First-principles data

Cs2Pb2Br3I3 in No. 65, -0.75% biaxial strain in the (010) plane | PBEsol | computed band gap 1.21 eV; vs experiment: Cs2Pb2Br3I3 (alloy, Pnma): band gap = 2.17 eV (film, 295 K, optical absorption)
In2GaYN4 in Pm, at 6 GPa | r2SCAN | directionally averaged hole effective mass (harmonic mean) 1.752 mₑ
AgCuHgI4 in P222 | PBE+D3 | average volume per atom 35.5 Å³/atom
Hf2TiTaO8 in P2 | r2SCAN | net magnetic moment μ 0.08 μB per atom
ZrSSe, two-dimensional structure, on the lattice of SnSSe | PET-OMAD-S (machine-learned potential) (remark: without LO-TO splitting) | highest optical phonon frequency at Γ 312 1/cm
YScIn2N4 in No. 69, +3% uniaxial strain along [010] | GLLB-SC | average electron effective mass 0.21 mₑ
2H-BaMnO3 in P63/mmc, spins alternating (0001) planes | LAK (remark: doubtful: it includes the strain energy of another functional's geometry) | ΔE vs. FM start -115.0 meV per Mn atom
Mg2Cu in No. 70 | PBEsol | density of electronic states g(E) within roughly 0.4 eV on either side of the Fermi level 0.335 states/eV per atom
MnFe2Si in No. 225, +2.4% uniaxial strain along [111], other dimensions held | PBEsol | net magnetic moment μ 0.75 μB per atom; vs experiment: unstrained MnFe2Si (Fm-3m): saturation moment per atom = 0.575 μB (saturation magnetization)
CsInO2 in No. 194, at 16 GPa | r2SCAN | directionally averaged hole effective mass (harmonic mean) 1.221 mₑ
VTi3Si4 in Pmmm | PBEsol | density of electronic states g(E) within roughly 0.2 eV on either side of the Fermi level 0.650 states/eV per atom
CrTiTaN3 in P3m1 | PBEsol (remark: doubtful) | average volume per atom 9.3 Å³/atom